Computed values

r2SCAN+U run on beta-MoO3 (space group P21/c), no spin finished: volume = 13.2 Å³/atom; vs expt.: MoO3 (Pnma): volume 12.69 Å³/atom (diffraction)
DFT (r2SCAN) run on LuRuO₄ (space group Cm, monoclinic) finished: volume = 11.8 Å³/atom
DFT (r2SCAN) run on LiInSn5 (space group I-4m2) finished: volume = 31.2 Å³/atom
r2SCAN+U run on CoGeF₈ (space group Imm2, orthorhombic) finished: computed band gap = 1.02 eV
hybrid DFT (HSE06) run on PdGeTeO₆ (space group C2, monoclinic) finished: computed least direct gap = 2.33 eV
r2SCAN+U run on FeO(SeO₄) (space group P4/n, tetragonal) finished: density = 4.49 g/cm³, states at Fermi level = 0.24 per eV per atom
DFT (r2SCAN) run on Lu₂InAl₂ (space group P4/mbm, tetragonal) finished: net magnetic moment = 0.00 μB/atom
DFT (r2SCAN) run on anti-Ruddlesden-Popper Ba4Sb2O (space group I4/mmm) finished: density = 5.26 g/cm³, energy above competing phases = -70 meV/atom, cohesive energy = 4.08 eV/atom
r2SCAN+U+rVV10 run on CsMg₂Cl₅ (space group P6̄2m, hexagonal) finished: formation energy = -2.12 eV/atom
DFT (PBE) run on Y₂WOs₃ (space group P6₃/mmc, hexagonal) finished: computed band gap = 0.00 eV
r2SCAN+U run on Fe₂O₃ (space group Cmc2₁, orthorhombic) finished: net moment per magnetic atom with spins free to turn = 0.00 μB
DFT (PBE) run on BaSnPo₂ (space group R3̄m, rhombohedral) finished: net magnetic moment = 0.00 μB/atom
hybrid DFT (HSE06) run on ordered Na₀.₅Li₁.₅SO₄ (space group C2/m, monoclinic) finished: net magnetic moment = 0.00 μB/atom
HSE06+D3 run on SiF₄ (space group I4̄3m, cubic) finished: formation energy = -3.29 eV/atom
r2SCAN+U+rVV10 run on FeTaCl₈ (space group Cmcm, orthorhombic) finished: density = 3.22 g/cm³, energy above competing phases = 41 meV/atom
DFT (PBE) run on CsTl₄I₅ (space group Cmcm, orthorhombic) finished: density = 5.70 g/cm³, energy above competing phases = 27 meV/atom, cohesive energy = 2.36 eV/atom